Calculated properties

Task: estimate the r2SCAN result for RuNiSi in Pm, No. 6.
Answer: density of states within about 0.4 eV of the Fermi energy 0.656 states/eV per atom

Task: estimate the r²SCAN+D3(BJ) result for Ga6N3P2As in P3m1, No. 156.
Answer: density of states within about 0.4 eV of the Fermi energy 0.053 states/eV per atom

Task: estimate the r2SCAN result for a neutral Sc-on-As antisite in rock-salt ScAs in Fm-3m (32-atom cell).
Answer: density of states within about 0.4 eV of the Fermi energy 0.308 states/eV per atom

Q: What does LDA give for Zr2As3P in Pm, No. 6?
A: The density of states within about 0.4 eV of the Fermi energy is 0.195 states/eV per atom.

Q: What does PBEsol give for a Zn atom occupying a Co lattice site (Zn_Co) in CoCuSn2 in P-3m1, No. 164 (x_Zn = 25%)?
A: The density of states within about 0.4 eV of the Fermi energy is 0.552 states/eV per atom.

Task: estimate the LAK result for a neutral Si monovacancy (V_Si) (7-fold site) in TiNiSi4 in R-3m, No. 166 (simulation box of 24 atoms).
Answer: density of states within about 0.4 eV of the Fermi energy 0.390 states/eV per atom

Q: What does PBE give for FeCoMnNi in P4mm, No. 99?
A: The density of states within about 0.4 eV of the Fermi energy is 0.860 states/eV per atom, the electron spin polarization in an energy window around EF is -45.89 % and the maximum local spin moment is 3.314 μ_B.

Q: What does PBEsol give for a Ru atom occupying a Nb lattice site (Ru_Nb) in NbV3O8 in C2/m, No. 12 (substituted fraction x = 1/4)?
A: The density of states within about 0.4 eV of the Fermi energy is 0.468 states/eV per atom, the electron spin polarization in an energy window around EF is 76.16 %, the total spin moment per cell is 12.98 μ_B and the maximum local spin moment is 1.012 μ_B.

Task: estimate the revPBE result for a neutral Al-on-Ga antisite in Mo6GaAl in Pm-3 (32-atom cell).
Answer: density of states within about 0.4 eV of the Fermi energy 0.436 states/eV per atom

Q: What does PBEsol give for a Mo atom occupying a vanadium lattice site (Mo_V) in Be2TaVB2 in P-6m2, No. 187 (substituted fraction x = 1/4)?
A: The density of states within about 0.4 eV of the Fermi energy is 0.182 states/eV per atom.

Q: What does PBE give for γ′-AlNi3?
A: The density of states within about 0.4 eV of the Fermi energy is 0.862 states/eV per atom, the electron spin polarization in an energy window around EF is -31.64 %, the Hill shear modulus is 85.79 GPa, the aggregate Young's modulus Y (VRH) is 222.2 GPa, the maximum local spin moment is 0.259 μ_B and the mixing enthalpy (reference states: Ni and Al, both in space group Fm-3m) is -435.1 meV per atom.
Experimentally, it has a shear modulus of 77 GPa (γ', polycrystalline average), a Young's modulus of 203.1 GPa (cubic L12, ceramic, 300 K) and an ordered moment of 0.075 μB (cubic Cu3Au type (L1_2), for Ni, magnetisation).

Task: estimate the WC result for a Ta atom occupying a Zr lattice site (Ta_Zr) (next to 6 N) in Hf3Zr2C2N3 in R3m, No. 160 (x_Ta = 25%).
Answer: density of states within about 0.4 eV of the Fermi energy 0.246 states/eV per atom

Q: What does PBE give for a neutral Al monovacancy (V_Al) in Mo6PtAl in Pm-3, No. 200 (simulation box of 32 atoms)?
A: The density of states within about 0.4 eV of the Fermi energy is 0.797 states/eV per atom.

Task: estimate the r2SCAN result for Sn2GeSi5C4 in Pm.
Answer: density of states within about 0.4 eV of the Fermi energy 0.171 states/eV per atom

Task: estimate the PBEsol result for SrYTiB2O7 in R3, No. 146 (remark: doubtful).
Answer: density of states within about 0.4 eV of the Fermi energy 0.246 states/eV per atom and electron spin polarization in an energy window around EF 89.74 %

Task: estimate the PBE result for a Ta atom occupying a Zr lattice site (Ta_Zr) in ZrWAlC in P-6m2, No. 187 (substituted fraction x = 1/8).
Answer: density of states within about 0.4 eV of the Fermi energy 0.491 states/eV per atom

Task: estimate the PBEsol result for the neutral Ba self-interstitial (Ba_i) in BaCu3Ga4 in P4/mmm, No. 123 (simulation box of 32 atoms).
Answer: density of states within about 0.4 eV of the Fermi energy 0.354 states/eV per atom

Task: estimate the PBE result for a neutral Li monovacancy (V_Li) (next to 3 Fe, 4 Li, 1 Mo and 5 P) in Li4MoFe3P4 in Amm2, No. 38 (simulation box of 24 atoms).
Answer: density of states within about 0.4 eV of the Fermi energy 0.535 states/eV per atom, electron spin polarization in an energy window around EF -34.79 %, total spin moment per cell 6.357 μ_B and maximum local spin moment 1.477 μ_B

Task: estimate the LDA result for a neutral N vacancy in Ti2InN in P63/mmc (32-atom cell).
Answer: density of states within about 0.4 eV of the Fermi energy 0.598 states/eV per atom

Task: estimate the r2SCAN result for GeSi4C4Sn in P3m1, No. 156.
Answer: density of states within about 0.4 eV of the Fermi energy 0.106 states/eV per atom

Q: What does PBEsol give for a neutral Mo monovacancy (V_Mo) in WMoGe2Si2 in C2/m, No. 12 (simulation box of 36 atoms)?
A: The density of states within about 0.4 eV of the Fermi energy is 0.184 states/eV per atom.

Q: What does r2SCAN give for a Cd atom occupying a Mn lattice site (Cd_Mn) in CuMnO2 in C2/m, No. 12 (substituted fraction x = 1/9) (remark: not the ground state)?
A: The density of states within about 0.4 eV of the Fermi energy is 0.176 states/eV per atom, the electron spin polarization in an energy window around EF is 99.36 %, the total spin moment per cell is 31 μ_B and the maximum local spin moment is 3.365 μ_B.

Q: What does LDA give for a Sb atom occupying a Mo lattice site (Sb_Mo) in TaMoS2Se2 in P-6m2, No. 187 ((0001) biaxial strain ε∥ = -3% (ordered-cell indexing), 1 of 4 sublattice sites) (remark: doubtful)?
A: The density of states within about 0.4 eV of the Fermi energy is 0.584 states/eV per atom.

Q: What does vdW-DF give for a Ge atom occupying an Al lattice site (Ge_Al) in ScAlAs2 in R-3m, No. 166 (substituted fraction x = 1/7)?
A: The density of states within about 0.4 eV of the Fermi energy is 0.207 states/eV per atom.

Task: estimate the PBE result for a Ga atom occupying an Al lattice site (Ga_Al) (site 1 of 4) in Al4HfZrC5 in Cm, No. 8 (substituted fraction x = 1/12).
Answer: density of states within about 0.4 eV of the Fermi energy 0.153 states/eV per atom

Q: What does WC give for a Nb atom occupying a Ta lattice site (Nb_Ta) (site 3 of 3) in Hf2ZrTa3N6 in P3m1, No. 156 (x_Nb = 16.7%)?
A: The density of states within about 0.4 eV of the Fermi energy is 0.302 states/eV per atom.

Task: estimate the r2SCAN result for a neutral W-on-Ti antisite in TiW7 in P2/m (32-atom cell).
Answer: density of states within about 0.4 eV of the Fermi energy 0.415 states/eV per atom

Task: estimate the LDA result for PbCdTe2 in R-3m, No. 166 (remark: doubtful).
Answer: density of states within about 0.4 eV of the Fermi energy 0.172 states/eV per atom

Q: What does LDA give for Tl2WCl6 in Fm-3m, No. 225 (remark: doubtful)?
A: The density of states within about 0.4 eV of the Fermi energy is 0.648 states/eV per atom.

Task: estimate the PBEsol result for SnGe in P-3m1.
Answer: density of states within about 0.4 eV of the Fermi energy 0.239 states/eV per atom

Q: What does PBEsol give for HfZrTiMoSi8 in P2, No. 3?
A: The density of states within about 0.4 eV of the Fermi energy is 0.332 states/eV per atom.

Task: estimate the PBEsol result for MoGeSi in I4mm, No. 107.
Answer: density of states within about 0.4 eV of the Fermi energy 0.180 states/eV per atom